Compound	Symmetry	System	Functional	Result	experimental value
Bi1 K1 S2	R$\bar{3}$m	-	DFT-r2SCAN	B$_{0}$ 43 GPa	-
chalcopyrite BeSnN$_{2}$	-	-	DFT-HSE06	theoretical lowest direct bandgap 2.45 eV; theoretical SOC-corrected band gap 2.44 eV	-
In2SnTe	I-42d	-	GW (G0W0 from r2SCAN)	theoretical energy gap 0.2 eV	-
Mn3 Nb2 Ni1	P6$_{3}$/mmc	(0001)-oriented surface	DFT-r2SCAN	surface energy per unit area 2.8 J/m²	-
Ca2BeSi2O7	P-421m	-	r2SCAN, for one domain at 0 K	absolute c-axis piezoelectric strain coefficient d$_{33}$ 0.0 pC/N	-
In1 Rb1 Te2	I4/mcm	-	G0W0 from r2SCAN	theoretical minimum direct gap minus fundamental gap from G0W0, excluding exciton binding 0.28 eV	-
Ca1 S8 Y6	Fm$\bar{3}$m	-	the RPA on formation and cohesion (on r2SCAN's orbitals)	cohesive energy E$_{coh}$ from ACFDT-RPA 5.59 eV per atom; RPA energy of formation ΔE$_{f}$ -2.32 eV per atom	-
alpha-MnO$_{2}$	-	-	G0W0 from HSE06	minimum spin-conserving direct band gap (HSE06+G0W0) 3.31 eV; CBM exchange splitting (G0W0, HSE06 starting point) 0.00 eV; QP energy gap E$_{g}$ from HSE06-based G0W0 3.22 eV; VBM exchange splitting ΔE$_{ex}$ (G₀W₀/HSE06) 0.00 eV	band gap 1.3 eV (α)
Ge1 Ir3	I4/mcm	(101)-oriented surface	DFT-r2SCAN	electron work function 5.0 eV	-
Ba1 Mg2 O3	P$\bar{3}$m1	-	DFT-r2SCAN	volume per atom 13 A^3/atom	-
beta-ScO(OH)	-	-	r2SCAN+rVV10	G 83 GPa; modulus of elasticity 206 GPa	-
Cu1 O3 Ta1	R$\bar{3}$c	-	r2SCAN+U	volume per atom 11 A^3/atom	-
carlfriesite (CaTe$_{3}$O$_{8}$)	-	-	DFT-r2SCAN	net spin moment 0.0 μ_B/atom	-
ScAuGe	P63mc	-	r2SCAN, at 300 K with vibrations	r2SCAN volume at room temperature including vibrational effects 18.89 A^3/atom	volume 18.34 Å³/atom (diffraction)
C6 Ta1 Ti5	C2/m	-	PBEsol+DMFT at 600 K with a fixed double counting, paramagnetic	charge gap of the paramagnetic DMFT solution 0.0 eV; m*/m$_{DFT}$ from DMFT 1.06; γ$_{DMFT}$ per f.u. 6.0 mJ/(mol K²); equal-time local moment from DMFT 1.494 Bohr magnetons; long-time local moment from DMFT 0.06 Bohr magnetons	-
Co1 V8	R$\bar{3}$	(11$\bar{2}$3)-oriented surface	DFT-r2SCAN	surface energy per unit area 2.8 J/m²	-